With PBEsol, we obtain for K₂MnF₄ (I4/mmm) (+0.75% axial strain in the [110] direction) a volume of 16.4 Å³ per atom.
Calculations on MnFePd₆ (Fm3̄m) (-1.5% isotropic strain within the (001) plane) with PBE (remark: doubtful) yield a DOS spin polarization near EF of -25.75 %.
Calculations on YGe2SbTe5 (P3m1) (P3m1 order with 20% unlike pairs) with rVV10 yield a volume of 31.7 Å³ per atom.
With SevenNet-0+D3(BJ) (machine-learned potential), we obtain for In₂AlN₃ (P3m1) ((101̄0) plane strained biaxially by +2%, remaining dimensions unchanged) an E_strain of 11.43 meV/atom and a mean in-plane normal stress in the tension-positive convention of 6.273 GPa.
In the lab, YAlO3 (P63/mmc) shows a volume of 12.34 Å³/atom (diffraction). Calculations on YAlO₃ (R32) with PBEsol yield a volume of 11.3 Å³ per atom.
Calculations on SnSb (Pm-3m) (on the lattice of BiSb) with r²SCAN yield a N(E) within ~0.2 eV of EF of 0.601 states/eV per atom and a mean Fermi velocity ⟨vF⟩ of 12.21 10⁵ m/s.
With rev-vdW-DF2, we obtain for ordered Sn₀.₂₅Ge₀.₇₅Se (Pm) (-1.2% axial strain in the [010] direction) (remark: doubtful) a CBM effective mass of 0.22 m_0.
Calculations on AlLaFe₂O₆ (R3) with PBEsol yield a formation energy of -2.26 eV per atom.